DFT results

Stillinger-Weber (force field) predicts that zinc-blende CdTe in F-43m has a volume of 34.0 A^3/atom. Experiment gives it a volume of 34.01 Å³/atom (diffraction). PBEsol predicts that monoclinic ordered Hf0.25Zr0.75O2 in C2/c has a volume of 11.0 A^3/atom. r²SCAN gives cubic Cr3ZnN in Pm-3m (remark: doubtful: a missing or small moment may come from starting with too little spin, or none) a volume of 10.9 A^3/atom. CHGNet 0.3.0 (machine-learned potential) predicts that CrO in P42/mmc (+1.6% biaxial strain in the (001) plane) has a volume of 13.0 A^3/atom.